Computed values

hybrid DFT (HSE06) gives ScGaSi<sub>2</sub> [P-3m1] an atomic volume of 18 Å^3/atom.
DFT-PBEsol predicts that ScSF [P4/nmm] has an atomic volume of 13 Å^3/atom.
DFT-PBEsol predicts that Y<sub>2</sub>TaNbSi<sub>2</sub> [P-4m2] has an atomic volume of 20 Å^3/atom.
MACE-MPA-0 (machine-learned potential) gives HfAlS<sub>2</sub> [R-3m] an atomic volume of 20 Å^3/atom.
PET-OMat-S (machine-learned potential) predicts that LiRhS<sub>2</sub> [R-3m] has an atomic volume of 16 Å^3/atom.
DFT (r2SCAN) gives Ni3Sn-type Ni<sub>3</sub>In (-1.6% uniaxial strain along [0001]) an atomic volume of 13 Å^3/atom.
SevenNet-l3i5+D3(BJ) (machine-learned potential) predicts that Cu<sub>8</sub>SiGe<sub>3</sub>S<sub>12</sub> [P1] has an atomic volume of 18 Å^3/atom.
DFT-PBEsol predicts that Mg2Cu3Si-type Mn<sub>2</sub>Co<sub>3</sub>Ge (-0.5% biaxial strain in the (11-20) plane) has an atomic volume of 12 Å^3/atom.
DFT-PBEsol gives MnPtAg<sub>2</sub> [P4/mmm] (at 2.5 GPa) an atomic volume of 15 Å^3/atom.
rVV10 gives Pd3TaTeSe7 [Pm] an atomic volume of 23 Å^3/atom.
DFT-PBEsol predicts that Fe<sub>2</sub>Co<sub>5</sub>Ni<sub>3</sub> [C2/m] has an atomic volume of 11 Å^3/atom.
r2SCAN+D3(BJ) gives Li<sub>2</sub>IrBr<sub>2</sub>Cl<sub>4</sub> [P-1] (-1% biaxial strain in the (001) plane) an atomic volume of 21 Å^3/atom.
DFT-PBEsol predicts that YW4Cu3O12 [Im-3] has an atomic volume of 11 Å^3/atom.
B3LYP gives CdHgZn<sub>4</sub>O<sub>6</sub> [P3m1] an atomic volume of 14 Å^3/atom.
r2SCAN+D3(BJ) predicts that TiSn<sub>3</sub>S<sub>5</sub>Te<sub>3</sub> [P3m1] has an atomic volume of 25 Å^3/atom.
PET-OMAD-S (machine-learned potential) predicts that Sn<sub>3</sub>Si<sub>3</sub>N<sub>8</sub> [Pm] has an atomic volume of 13 Å^3/atom.
r2SCAN+rVV10 predicts that C<sub>18</sub>H<sub>10</sub>S<sub>4</sub> [P-1] has an atomic volume of 12 Å^3/atom.
When SiP2 (Pa-3) is measured, the volume is 15.36 Å³/atom (diffraction). TM gives pyrite-type SiP<sub>2</sub> [Pa-3] an atomic volume of 15 Å^3/atom.
DFT (r2SCAN) predicts that Sc4AsSe3 [Cmmm] has an atomic volume of 21 Å^3/atom.
DFT-PBEsol gives Co<sub>4</sub>Al<sub>3</sub>Si [R3] an atomic volume of 11 Å^3/atom.
SG4 predicts that Pd2BiTe3 [P-3m1] has an atomic volume of 24 Å^3/atom.
DFT-PBEsol predicts that Ta<sub>3</sub>NbC<sub>5</sub> [Cm] has an atomic volume of 12 Å^3/atom.
rVV10 predicts that NbHfPt2Te8 [C2/m] has an atomic volume of 29 Å^3/atom.
LC-ωPBE predicts that InGa3SbAs3 [P1] has an atomic volume of 24 Å^3/atom.
PET-OMat-S (machine-learned potential) gives Nb<sub>2</sub>Mn<sub>3</sub>Pt [P6<sub>3</sub>/mmc] an atomic volume of 14 Å^3/atom.
MACE-MPA-0 (machine-learned potential) gives Ca<sub>2</sub>Cu<sub>2</sub>CoO<sub>2</sub>S<sub>2</sub> [I4/mmm] (remark: doubtful: it relaxed to a cell whose proportions differ from the given one's by over 8%) an atomic volume of 15 Å^3/atom.
TM gives Cd<sub>3</sub>Be<sub>2</sub>Se<sub>4</sub>Te [Imm2] an atomic volume of 24 Å^3/atom.
DFT-PBEsol gives Ta6Sn2As [P-62m] an atomic volume of 18 Å^3/atom.
DFT-PBEsol gives Mo<sub>3</sub>CoNi<sub>2</sub>Si<sub>3</sub> [P3m1] an atomic volume of 14 Å^3/atom.
DFT-PBEsol predicts that Bi2Sn3Sb6 [R3m] (at 0.5 GPa) has an atomic volume of 29 Å^3/atom.
rev-vdW-DF2 gives TaNb<sub>2</sub>MoS<sub>8</sub> [P-6m2] (+4.5% uniaxial strain along [1-100]) an atomic volume of 20 Å^3/atom.
DFT-PBEsol predicts that YRhH<sub>6</sub> [R-3m] (-2% uniaxial strain along [0001]) has an atomic volume of 8 Å^3/atom.